First-principles data

DFT-PBEsol run on B1 AlN finished: a = 4.045 Å, D_calc = 4.114 g/cm3, mean NN distance = 2.022 Å, shortest Al–neighbor distance in the first coordination shell = 2.022 Å, d_max from Al to its first coordination shell = 2.022 Å [lab value: a = 4.045 Å (powder); AlN (hexagonal, P63mc): density = 3.26 g/cm³ (theoretical)]
DFT-PBEsol run on ε-FeSi-type NiSi, uniaxial [111] strain of +3.6% finished: a = 4.489 Å, D_calc = 6.380 g/cm3, mean NN distance = 2.349 Å, shortest Si–neighbor distance in the first coordination shell = 2.335 Å, d_max from Si to its first coordination shell = 2.456 Å, average lateral strain = -1.142 % [lab value: unstrained NiSi (B31 (MnP type), Pnma): density = 5.86 g/cm³]
DFT-PBEsol run on Ag5AsBr2 in R-3m, at 0.5 GPa finished: a = 4.328 Å, cell length c = 32.54 Å, D_calc = 7.308 g/cm3, mean NN distance = 2.690 Å, shortest Br–neighbor distance in the first coordination shell = 2.882 Å, d_max from Br to its first coordination shell = 3.192 Å
DFT-PBE run on TbCo3Ga2 in P6/mmm, no. 191 finished: a = 8.984 Å, cell length c = 3.838 Å [lab value: a = 8.813, c = 4.063 Å (diffraction)]
DFT-r2SCAN run on SiO2 in P6222, +1% uniaxial strain along [1-100] finished: a = 5.098 Å, cell length c = 5.515 Å, D_calc = 2.424 g/cm3, mean NN distance = 1.610 Å, shortest O–neighbor distance in the first coordination shell = 1.608 Å, d_max from O to its first coordination shell = 1.611 Å [lab value: unstrained SiO2 (high quartz (hexagonal, called α in source), P6222): density = 2.533 g/cm³ (high-temperature form); unstrained SiO2 (high-quartz, P6222): a = 5.038, c = 5.46 Å]
DFT-PBEsol run on TiNbN2 in P4/mmm, no. 123, biaxially strained by -0.8% in the (001) plane finished: a = 3.023 Å, cell length c = 4.301 Å, D_calc = 7.130 g/cm3, mean NN distance = 2.138 Å, shortest N–neighbor distance in the first coordination shell = 2.138 Å, d_max from N to its first coordination shell = 2.150 Å
DFT-PBE run on ordered Ta1.5Nb0.5O5 in Pm, no. 6, uniaxial [010] strain of -0.5% finished: a = 3.872 Å, unit-cell parameter b = 3.867 Å, cell length c = 13.15 Å, D_calc = 6.710 g/cm3, mean NN distance = 1.937 Å, shortest Nb–neighbor distance in the first coordination shell = 1.893 Å
DFT-PBE run on LaAgSTe in P21/c, no. 14 finished: a = 6.715 Å, unit-cell parameter b = 7.878 Å, cell length c = 7.791 Å, D_calc = 6.575 g/cm3, mean NN distance = 2.691 Å, interaxial angle β in the conventional cell = 95.02 deg
DFT-PBEsol run on Al3GaTe4 in I422, at 3 GPa finished: a = 7.733 Å, cell length c = 6.482 Å, D_calc = 5.664 g/cm3, mean NN distance = 2.781 Å, shortest Al–neighbor distance in the first coordination shell = 2.628 Å, d_max from Al to its first coordination shell = 3.247 Å
DFT-PBE run on Pt2NCl in P42, no. 77, biaxially strained by +1% in the (001) plane finished: a = 7.586 Å, cell length c = 5.918 Å, D_calc = 8.574 g/cm3, mean NN distance = 2.015 Å, shortest Cl–neighbor distance in the first coordination shell = 2.329 Å, d_max from Cl to its first coordination shell = 2.486 Å
DFT-PBEsol run on W2MoN3 in P-6m2, no. 187 finished: a = 2.848 Å, cell length c = 8.595 Å, D_calc = 13.91 g/cm3, mean NN distance = 2.161 Å, shortest Mo–neighbor distance in the first coordination shell = 2.218 Å, d_max from Mo to its first coordination shell = 2.218 Å
DFT-r2SCAN run on ordered Sn0.5Si0.5O2 in Ima2, no. 46 finished: a = 5.528 Å, unit-cell parameter b = 9.480 Å, cell length c = 10.79 Å, D_calc = 2.475 g/cm3, mean NN distance = 1.715 Å
DFT-PBEsol run on ordered Cd0.2Zn0.8O in Cm, no. 8 finished: a = 10.93 Å, unit-cell parameter b = 3.277 Å, cell length c = 8.087 Å, D_calc = 5.982 g/cm3, mean NN distance = 1.992 Å, interaxial angle β in the conventional cell = 119.5 deg
DFT-PBE run on Fe3Au3O8 in R32 finished: a = 7.826 Å, cell length c = 9.798 Å, D_calc = 8.498 g/cm3, mean NN distance = 1.911 Å, shortest Fe–neighbor distance in the first coordination shell = 1.834 Å, d_max from Fe to its first coordination shell = 1.934 Å
DFT-PBE run on ordered Hf0.375Ti0.625Si in Pm, no. 6, biaxially strained by +1.5% in the (001) plane finished: a = 6.800 Å, unit-cell parameter b = 3.759 Å, cell length c = 10.12 Å, D_calc = 6.417 g/cm3, mean NN distance = 2.537 Å, shortest Ti–neighbor distance in the first coordination shell = 2.549 Å
DFT-PBE run on Hf4ZrC2N3 in Imm2, no. 44, biaxially strained by +1.5% in the (001) plane finished: a = 3.301 Å, unit-cell parameter b = 4.656 Å, cell length c = 16.12 Å, D_calc = 11.68 g/cm3, mean NN distance = 2.287 Å, shortest N–neighbor distance in the first coordination shell = 2.263 Å
DFT-r2SCAN run on K2PbClF6 in Fm-3m, no. 225, 2 GPa finished: a = 9.246 Å, D_calc = 3.655 g/cm3, mean NN distance = 2.360 Å, shortest K–neighbor distance in the first coordination shell = 3.278 Å, d_max from K to its first coordination shell = 3.278 Å, volume change = -7.337 %
DFT-PBEsol run on Ir3Co5 in Cmm2, no. 35 finished: a = 5.174 Å, unit-cell parameter b = 7.216 Å, cell length c = 5.096 Å, D_calc = 15.21 g/cm3, mean NN distance = 2.475 Å
PBE+U run on EuCu9Si4 in I4/mcm, no. 140 finished: a = 8.160 Å, cell length c = 11.65 Å
DFT-r2SCAN run on KGeI3 in Pm-3m, no. 221 finished: a = 5.889 Å, D_calc = 4.004 g/cm3, mean NN distance = 3.188 Å
PBE+D3(BJ) run on ordered W0.5Mo0.5S1.25Te0.75 in Cm, no. 8, biaxially strained by +0.75% in the (010) plane finished: a = 15.98 Å, unit-cell parameter b = 3.278 Å, cell length c = 11.32 Å, D_calc = 7.239 g/cm3, mean NN distance = 2.483 Å, shortest Mo–neighbor distance in the first coordination shell = 2.404 Å
DFT-PBE run on BaPbSn2O6 in Amm2 finished: a = 8.313 Å, unit-cell parameter b = 5.879 Å, cell length c = 5.919 Å, D_calc = 7.784 g/cm3, mean NN distance = 2.187 Å, shortest Pb–neighbor distance in the first coordination shell = 2.432 Å
DFT-PBE run on Zr3Ru2FeAs3 in Ima2, no. 46 finished: a = 7.451 Å, unit-cell parameter b = 11.66 Å, cell length c = 6.790 Å
PBE+D3(BJ) run on Zr3STe5 in P3m1 finished: a = 3.834 Å, cell length c = 19.32 Å, D_calc = 6.372 g/cm3, mean NN distance = 2.814 Å, shortest S–neighbor distance in the first coordination shell = 2.560 Å, d_max from S to its first coordination shell = 2.560 Å